Computed values

Task: estimate the DFT-r2SCAN result for Ba₃P₄O₁₃ (barium tetraphosphate) [P1].
Answer: formation enthalpy -2.9 eV/atom

Q: What does r²SCAN+rVV10 give for BiTlMg [Pnma]?
A: The volume is 30 Å³ per atom.

Experimentally, BeNaAs (P63/mmc) has a volume of 18.85 Å³/atom (diffraction).
Q: What does DFT-HSE06 give for BeNaAs [P6₃/mmc]?
A: The volume is 19 Å³ per atom.

Task: estimate the DFT-r2SCAN result for Hg₃RhNa [Pm-3m].
Answer: ρ 8.60 g/cm³, decomposition energy ΔEd (compound minus competing phases) 124 meV per atom, cohesive energy (E_coh) 1.64 eV/atom and electronic density of states at the Fermi level N(EF) 0.30 per eV per atom

Q: What does r²SCAN+U give for Co₂BaO₄ [Cmc2₁]?
A: The formation enthalpy is -1.7 eV/atom.

Q: What does DFT-r2SCAN give for MgTm₄S₇ [P6₃]?
A: The volume is 24 Å³ per atom.

Task: estimate the vdW-DF3-opt2 result for CdBiO₂Br [Cmcm].
Answer: magnetization M 0.0 μ_B/atom

Q: What does HSE06+D3 give for SO₃I₃Cl [P2₁]?
A: The volume is 27 Å³ per atom.